Simulation summary

[HSE06+D3(BJ)] monoclinic ordered GaTe0.25Se0.5S0.25 (Cm, #8): ΔEf = -0.61 eV/atom
[r2SCAN] monoclinic Sr-Pd-Ag compound Sr2Pd2Ag (C2/m, #12): theoretical bandgap = 0.00 eV
[HSE06] BaRhZn2 (R-3m): density of states within about 0.2 eV of the Fermi energy = 0.368 states/eV per atom
[mTASK] orthorhombic NaTl3Br4 (sodium thallium bromide) (Cmmm, #65), +1% uniaxial strain along [010]: theoretical lowest direct bandgap = 4.388 eV
[PBEsol] orthorhombic GaBNAs (Pmc2_1, #26): lowest optical phonon frequency at Γ (imaginary shown as negative) = 91.83 cm^-1
[HSE06] RbPbSbBr6 (P312): D_calc = 3.917 g/cc, mean nearest-neighbour distance = 2.922 Å, a-axis lattice constant = 7.607 Å, c-axis lattice parameter = 7.563 Å, mean bond length at the Br site for 2-fold coordination = 2.931 Å
[PBEsol] trigonal Hf4CN3 (P-3m1, #164) (remark: without LO-TO splitting): highest optical phonon frequency at Γ = 703 cm^-1
[r²SCAN+SOC] tetragonal ordered BaZr0.5Ti0.5N2 (P4mm, #99): ΔEf = -1.53 eV/atom
[r2SCAN] tetragonal CsAgMgTe2 (cesium silver magnesium telluride) (I-4m2, #119), +1.5% uniaxial strain along [100]: strain energy per atom = 1.023 meV/atom, uniaxial stress (tension positive) = 0.640 GPa
[HSE12] orthorhombic Y-Au compound YAu (Cmcm, #63): theoretical bandgap = 0.00 eV
[r2SCAN] orthorhombic LaPdMnGe2 (lanthanum palladium manganese germanide) (F222, #22): net spin moment = 0.83 μB per atom
[PBEsol] Cs2RbRhCl6 (Fm-3m), +1.5% shear strain between [110] and [001] (remark: without LO-TO splitting): highest optical phonon frequency at Γ = 330 cm^-1
[MACE-MPA-0+D3(BJ) (machine-learned potential)] InO (I4/mmm): ΔEf = -1.45 eV/atom
[HSE06] BiAlTe3 (P21/m): electron band mass = 0.23 m₀
[HSE06] A15 Ta3Au (Pm-3n, #223), +1% uniaxial strain along [001]: V/N = 17.8 Å³/atom [measured: unstrained Ta3Au (Pm-3n): volume = 17.78 Å³/atom (diffraction)]
[MACE-MPA-0 (machine-learned potential)] tetragonal ordered CuGa0.25Al0.75 (P4/mmm, #123): lowest optical phonon frequency at Γ (imaginary shown as negative) = -86.37 cm^-1
[PBEsol] rhombohedral NiF3 (R-3c): theoretical bandgap = 0.00 eV
[PET-MAD-S 1.6 (machine-learned potential)] tetragonal Rb3CdH5 (rubidium cadmium hydride) (I4/mcm, #140), +1.6% biaxial strain in the (001) plane: strain energy per atom = 0.849 meV/atom, half-trace of the in-plane stress tensor (compression negative) = 0.400 GPa
[SOGGA11] tetragonal NbAs (niobium arsenide) (I4_1md, #109), -1.2% biaxial strain in the (100) plane (remark: without LO-TO splitting): highest optical phonon frequency at Γ = 260 cm^-1 [measured: unstrained NbAs (body-centred tetragonal, non-centrosymmetric (C4v), I41md): highest zone-centre phonon = 275 cm⁻¹ (single crystal, 300 K, Raman spectroscopy)]
[PBEsol] hexagonal Ca-Y-Pt-In compound CaYPt4In2 (P-6m2, #187): density of states within about 0.2 eV of the Fermi energy = 0.407 states/eV per atom, Voigt–Reuss–Hill shear modulus = 40.48 GPa, Young's modulus (Voigt–Reuss–Hill average) = 109.3 GPa, elastic stiffness c11 = 186.5 GPa, elastic stiffness c12 = 117.3 GPa, elastic stiffness c13 = 82.73 GPa
[MS1] Ca3W2N6 (I4/mmm), -3.6% biaxial strain in the (001) plane, other dimensions held: density of states within about 0.4 eV of the Fermi energy = 0.082 states/eV per atom
[r2SCAN] cristobalite-type BPO4 (I-4, #82), at 4 GPa: Voigt–Reuss–Hill shear modulus = 69.00 GPa, Young's modulus (Voigt–Reuss–Hill average) = 160.2 GPa, elastic stiffness c11 = 171.7 GPa, elastic stiffness c12 = -27.47 GPa, elastic stiffness c13 = 69.99 GPa
[PBEsol] tetragonal InAl2P2Sb (I-4m2, #119) (remark: doubtful): low-frequency dielectric constant = 12.9
[WC] cubic Pd-In compound Pd3In (Pm-3m, #221), +0.8% uniaxial strain along [110]: density of states within about 0.2 eV of the Fermi energy = 0.805 states/eV per atom, mean Fermi speed = 3.534 10⁵ m/s, strain energy per atom = 0.322 meV/atom, uniaxial stress (tension positive) = 0.828 GPa